Computed values

1. K2LaRuO6 (potassium lanthanum ruthenium oxide) (Fm-3m): SG4 average volume per atom 15.1 Å³ per atom
2. Hg4ZnS5 (mercury zinc sulfide) (I-4m2): optB88-vdW average volume per atom 25.4 Å³ per atom
3. Al2TeSe4 (I4/m), -2% uniaxial strain parallel to [110]: PBEsol+D3(BJ) average volume per atom 23.0 Å³ per atom
4. anti-K2NiF4-type Ca4As2O: LDA average volume per atom 21.4 Å³ per atom
5. Nb-Mo compound NbMo7 (P4/mmm): HSE06 average volume per atom 15.7 Å³ per atom
6. LaCu2Al (R-3m): r²SCAN average volume per atom 19.8 Å³ per atom
7. Ga4InN5 (gallium indium nitride) (Immm): SevenNet-0 (machine-learned potential) average volume per atom 10.6 Å³ per atom
8. Zr4VCr3Ge4 (C2/m): r2SCAN+rVV10 (remark: doubtful: the cells may be in different spin or electronic states, so their differences needn't come from the stated change) average volume per atom 17.3 Å³ per atom
9. Ga3As3Te4Se2 (P-1): r²SCAN average volume per atom 24.8 Å³ per atom
10. BaTaP2 (barium tantalum phosphide) (R-3m): r²SCAN average volume per atom 22.4 Å³ per atom
11. Ba-Sr-Mg compound BaSrMg2 (P4/mmm): HSEsol average volume per atom 38.3 Å³ per atom
12. Pd3Cu2Ag (P-3m1): HSE06 average volume per atom 14.5 Å³ per atom
13. Hf3ZrCN3 (Pmmm): MS0 average volume per atom 11.8 Å³ per atom
14. Mg-Ti-Pt-Ir compound MgTiPtIr (F-43m): PBEsol average volume per atom 14.9 Å³ per atom
15. TaPt2 (I4/mmm): HSE06 average volume per atom 16.1 Å³ per atom [lab value: TaPt2 (Cmcm): volume 15.90 Å³/atom (diffraction)]
16. Ta3NbCo4Ge4 (tantalum niobium cobalt germanide) (P-43m): r2SCAN+rVV10 average volume per atom 15.0 Å³ per atom